DFT results

DFT-LDA predicts that ScInAl2O6 in R3 (-4.5% uniaxial strain along [0001]) has a calculated smallest direct gap of 2.901 eV.
r²SCAN predicts that Al1 O6 Sb2 Sc1 in C2/m (using the Sb₂FeAlO₆ cell parameters) has a calculated smallest direct gap of 1.885 eV.
GGA-PBE predicts that Al1 Ga1 In2 O6 in Cm (+1.2% strain applied along the [100] axis) has a calculated smallest direct gap of 1.393 eV.
GW (G0W0@PBE) gives 2H-AgGaO₂ ((0001)-plane biaxial strain: -1.2%) a calculated smallest direct gap of 2.789 eV. Experiment gives unstrained AgGaO2 (β, cristobalite structure, Pna21) a band gap of 2.18 eV.
HSE06@PBE predicts that Cd1 Pb1 Se1 Te1 in P3m1 has a calculated smallest direct gap of 1.483 eV.
HSE gives RuNiSi2 in P21 (+1% uniaxial strain along [010]) (remark: doubtful: the gap is so narrow that the bands may be crossed or inverted) a calculated smallest direct gap of 0.424 eV.
HSE06@PBE gives a 2D form of Bi2 Se1 Te2 (uniaxial strain εyy = +1%, y in-plane and ⊥ shortest lattice vector) a calculated smallest direct gap of 1.731 eV.
B3LYP predicts that Mo2 S3 Te1 in P3m1 (uniaxially strained by +1.5% along [0001], zero transverse strain) has a calculated smallest direct gap of 1.758 eV.
HSE06@PBE gives Ca1 Mo1 O6 Sr2 in Fm3̄m a calculated smallest direct gap of 3.984 eV. In experiments on Ca1 Mo1 O6 Sr2 (P21/c), the band gap is 2.7 eV (powder, diffuse reflectance).
HSE06@PBE predicts that Sn4GeSiO8 in P3m1 has a calculated smallest direct gap of 2.210 eV.
GGA-PBE predicts that Mg1 O3 Zn2 in P3m1 (2 GPa) has a calculated smallest direct gap of 1.326 eV. In the lab, Mg1 O3 Zn2 (alloy, P63mc) shows a band gap of 3.99 eV (film, optical transmission).
r²SCAN gives Cd2 Se1 Te1 in R3m a calculated smallest direct gap of 0.684 eV.
GGA-PBE predicts that Al3 As2 P3 Sb1 Tl3 in P31m (remark: doubtful: the gap is so narrow that the bands may be crossed or inverted) has a calculated smallest direct gap of 0.070 eV.
GGA-PBEsol predicts that Na3CuI4 in P-43m has a calculated smallest direct gap of 2.062 eV.
GLLB-SC predicts that Al1 Na1 O2 in Fd3̄m has a calculated smallest direct gap of 5.621 eV.
GGA-PBE gives CdAl2HfO6 in P-3m1 (+1.5% biaxial strain in the (0001) plane) a calculated smallest direct gap of 1.825 eV.
r2SCAN+D3(BJ) predicts that Bi1 Sb3 Se6 in R3m has a calculated smallest direct gap of 0.256 eV.
GLLB-SC predicts that B3 Ga1 N2 P2 in Pmm2 (4 GPa) has a calculated smallest direct gap of 1.876 eV.
HSE gives Sc2Y3B3N8 in Pm a calculated smallest direct gap of 1.710 eV.
HSE gives I2 In1 Na1 O6 in Pc (using the NaLiI₂O₆ cell parameters) a calculated smallest direct gap of 1.858 eV.
PBE+SOC predicts that Ga1 In1 P2 in P3m1 (6 GPa) has a calculated smallest direct gap of 0.991 eV. Experimentally, Ga0.5In0.5P (alloy, F-43m) at ambient pressure has a band gap of 1.9 eV (298 K, direct, random alloy (disordered Ga/In)).
HSEsol predicts that a sheet of PtS2 has a calculated smallest direct gap of 2.826 eV.
PBE0 gives Hf2 S4 Se2 Zr1 in P3m1 ((0001) biaxial strain, ε∥ = +1%, ε⊥ = 0) a calculated smallest direct gap of 2.754 eV.
DFT-LDA predicts that Nb1 O4 Y1 in P4̄m2 has a calculated smallest direct gap of 2.038 eV. When Nb1 O4 Y1 (C2/c) is measured, the band gap is 4.1 eV.